Compound	Symmetry	Case	measured	Method	Remark	Result
Au4Cu	I4/mmm	(101) surface, slab thickness = 11.3 Å	-	r2SCAN+SOC	-	DOS within ~0.2 eV of EF 0.297 states/eV per atom
V2Ti2O7	C2/m	(010) surface, slab thickness = 8.6 Å	-	DFT-HSE06	doubtful	electron affinity (EA) 4.5 eV
α-CdP2	-	Mn replacing P (site 2 of 2), 1/16 substitution	-	DFT (LDA)	doubtful: it includes the strain energy of another functional's geometry	substitutional energy 2.8 eV
RhCo3	P6_3/mmc	-	-	DFT-PBEsol	-	lowest optical phonon frequency at Γ (imaginary shown as negative) 110.4 cm⁻¹
Au2AgAl	P4/mmm	-	-	DFT-PBEsol	-	DOS within ~0.2 eV of EF 0.268 states/eV per atom; VRH shear modulus G 29.59 GPa; Young's modulus E in the Hill approximation 82.96 GPa; C11 158.0 GPa; C12 134.6 GPa; C13 132.7 GPa
L12 Ni3Si	-	Pd replacing Si, 1/8 substitution	-	DFT-PBEsol	doubtful: two programs disagree under PBEsol	net spin magnetic moment per cell 0.476 Bohr magnetons
Co3GaAl2	P4/mmm	Cu replacing Ga, 1/4 substitution	-	DFT-r2SCAN	-	unit-cell parameter a 2.826 Å; c-axis length 8.468 Å; doped-site bond distance d_avg, averaged over the 8 nearest neighbours 2.461 Å; volume change per atom -0.584 %
ZrMnZnCu3	R3m	-	-	DFT-r2SCAN	-	average volume per atom 14 Å3/atom
FeSi	Pm-3m	(110) surface, slab thickness = 13.5 Å	-	r2SCAN+rVV10	doubtful: it includes the strain energy of another functional's geometry	surface energy σ 2.2 J/m²
Mg2Cd4S2Te3Se	C2	-	-	DFT-r2SCAN	-	average volume per atom 24 Å3/atom
Ir3Rh	P4/mmm	neutral Ir-on-Rh antisite, 32-atom cell	-	MVS	-	DOS within ~0.4 eV of EF 0.942 states/eV per atom
CaYPt2	P4/mmm	(110) surface, slab thickness = 9.8 Å	-	PET-OMat-S (machine-learned potential)	-	surface energy σ 0.9 J/m²
Cd5ZnS2Te4	P1	Sb substituting for Te (site 3 of 4), 1 in 8	-	r2SCAN+rVV10+SOC	-	computed maximum bandgap in the neighbourhood of the Fermi energy 0.313 eV; computed E_gap (HOMO-LUMO) 0.000 eV
HfZrMoS6	P312	-	-	r2SCAN+D3(BJ)	-	DOS within ~0.4 eV of EF 0.641 states/eV per atom; VRH shear modulus G 28.90 GPa; Young's modulus E in the Hill approximation 70.54 GPa; Poisson's ratio (Voigt–Reuss–Hill average) 0.221
BaNi3	P6_3/mmc	-	-	DFT-PBEsol	-	computed band gap 0.0 eV
Ti2V11	R-3m	neutral vanadium-site vacancy (16-fold site), supercell of 52 atoms, under vanadium-rich conditions	-	vdW-DF3-opt1	doubtful: it includes the strain energy of another functional's geometry	formation energy E_f 4.6 eV
tetragonal rutile SnO2	-	(101) surface, slab thickness = 8.0 Å	SnO2 (P42/mnm): ionisation energy 7.9 eV	DFT-PBEsol	-	VBM depth below vacuum 7.2 eV
Sn2Ge3Se2Te3	R3m	(11-20) surface, slab thickness = 6.3 Å	-	HISS	-	electron affinity (EA) 4.2 eV
Cu5AgZnO8	Immm	-	-	PBEsol+DMFT	-	largest long-lived d-shell local moment in the paramagnetic state 0.428 Bohr magnetons; largest instantaneous d-shell moment m_inst 0.871 Bohr magnetons; mass enhancement factor 3.218
Ga3AlP3Sb	R3m	-	-	DFT-r2SCAN	-	unit-cell parameter a 3.978 Å; c-axis length 39.09 Å
Hf2Zr2SnS10	C2/m	-	-	rVV10	without LO-TO splitting	maximum zone-center phonon frequency (no LO-TO splitting) 328 cm⁻¹
ordered W0.6Mo0.4S2	Cm	freestanding sheet, layer count 1	-	rVV10	-	cleavage energy Ecl 0.5 J/m²
Mg2Cd2SeTe3	Pmm2	neutral Te-site vacancy (site 2 of 2), 32-atom supercell, elemental reference states	-	BLYP+D3(BJ)	doubtful: it includes the strain energy of another functional's geometry	formation energy E_f 2.8 eV
V2O5	Fdd2	neutral O-site vacancy (site 2 of 3), periodic cell with 28 atoms	undoped V2O5 (Pmmn): optical gap 2.31 eV (powder, diffuse reflectance)	DFT-HSE06	doubtful: the cell isn't fully relaxed	computed maximum bandgap in the neighbourhood of the Fermi energy 2.316 eV; computed E_gap (HOMO-LUMO) 2.316 eV
ScNbGe	I4/mmm	(001) surface, 22.2 Å film	-	DFT-r2SCAN	-	DOS within ~0.2 eV of EF 0.857 states/eV per atom
K3H2F	I4/mmm	Cl substituting for F, 1 in 9	-	DFT-PBEsol	-	substitutional energy 1.6 eV
NbOBrI2	C2/m	neutral Br-site vacancy, periodic cell with 30 atoms	-	DFT-PBEsol	doubtful: differences from other cells or methods may come from unequal k-meshes, smearings or other settings	largest local magnetic moment (spin contribution) 0.581 Bohr magnetons
Ti2WGe2	P4/mbm	(100) surface, slab thickness = 13.2 Å	-	BEEF-vdW	doubtful: it includes the strain energy of another functional's geometry	surface energy σ 2.1 J/m²
In4PAs2Sb	I-4	neutral As antisite on the Sb site, 32-atom supercell, elemental reference states	-	DFT-r2SCAN	-	formation energy E_f -0.4 eV
tetrataenite (NiFe)	-	(110) surface, slab thickness = 8.7 Å	-	CHGNet 0.3.0 (machine-learned potential)	-	surface energy σ 1.4 J/m²
BiGaSe3	P-1	neutral F interstitial, 30-atom cell, from the pure elements	-	DFT-r2SCAN	doubtful: it includes the strain energy of another functional's geometry	formation energy E_f -2.3 eV
L12 Pd3Sn	Pm-3m	Fe replacing Pd, 1/24 substitution	-	PBEsol+SOC	doubtful: the moment doesn't fit the electron count, so bands are partly filled on this k-mesh	net spin magnetic moment per cell 3.094 Bohr magnetons; largest local magnetic moment (spin contribution) 2.940 Bohr magnetons; magnitude of the largest atomic orbital magnetic moment 0.219 Bohr magnetons